Simulation summary

Compound; Symmetry; System; Functional; Volume [Å³ per atom]; observed
Na4CuF6; P-1, no. 2; -; DFT-r2SCAN; 13.1; -
C2SCl4; C2, no. 5; -; r2SCAN+rVV10; 21.6; -
KYS2; R-3m, no. 166; -; DFT-PBE; 26.2; volume = 25.54 Å³/atom (293 K, diffraction)
Be2MnO3; Cc, no. 9; -; r2SCAN+U; 8.6; -
ZnGeN2; P-42c; -; DFT-r2SCAN; 11.3; ZnGeN2 (Pna21): volume = 11.40 Å³/atom (diffraction)
molybdenum ferrite; P4122, no. 91; -; DFT-HSE06; 11.2; -
KAg2PS4; I-42m, no. 121; -; DFT-PBE; 23.5; volume = 22.56 Å³/atom (diffraction)
Tl2ZnSiSe4; I-4, no. 82; -; r2SCAN+rVV10; 26.9; -
CaLaIr3Al; P-6m2, no. 187; -; DFT-r2SCAN; 18.4; -
Nb6SiB2; P-62m, no. 189; -; DFT-PBE; 15.0; -
Li2NiF6; P42/mnm, no. 136; -; r2SCAN+rVV10; 9.7; -
FeVReO7; R3, no. 146; -; r2SCAN+U; 18.5; -
BaSi(BO3)2; C2/c, no. 15; -; DFT-r2SCAN; 13.6; -
Ba2MgMoO6; Fm-3m, no. 225; -; DFT-HSE06; 13.2; -
Na3Co2AlO6; C2/m, no. 12; -; DFT-r2SCAN; 9.3; -
kesterite CZGeS; I-4, no. 82; -; HSEsol; 18.2; -
ScRh2Sn; Fm-3m, no. 225; -; DFT-r2SCAN; 16.4; -
AgFeCrS3; Cm; -; r2SCAN+rVV10; 18.2; -
Li3Er3Sb4; I-43d, no. 220; -; DFT-r2SCAN; 22.6; -
ScTa3C4; Pm-3m, no. 221; -; DFT (LDA); 10.8; -
manganic oxide; Cc, no. 9; -; r2SCAN+U; 10.4; Mn2O3 (Ia-3): volume = 10.44 Å³/atom (diffraction)
iron disilicide; Fm-3m, no. 225; -; DFT-r2SCAN; 12.9; FeSi2 (P4/mmm): volume = 12.47 Å³/atom (diffraction)
LaIr2Si; I41/amd, no. 141; -; DFT-PBE; 19.2; -
Li2Mn5F12; C2/m, no. 12; -; DFT-PBE; 13.2; -
RbPaS3; Pnma; -; DFT-r2SCAN; 29.8; -
rhombohedral trilead bis(orthophosphate); -; -; DFT-PBE; 14.2; Pb3(PO4)2 (C2/c): volume = 13.94 Å³/atom (298 K, diffraction)
LiSiB; F-43m, no. 216; -; DFT-HSE06; 11.0; -
bcc technetium; -; -; DFT-r2SCAN; 14.4; Tc (P63/mmc): volume = 14.30 Å³/atom (diffraction)
TaBe3B2; P6/mmm, no. 191; -; DFT-PBE; 8.5; -
Gd2WO6; P212121; -; r2SCAN+U; 13.9; -
aluminium orthovanadate; Imma, no. 74; spin polarisation off; r2SCAN+U; 9.5; -
NaFeN; P4/nmm, no. 129; -; r2SCAN+rVV10; 15.9; -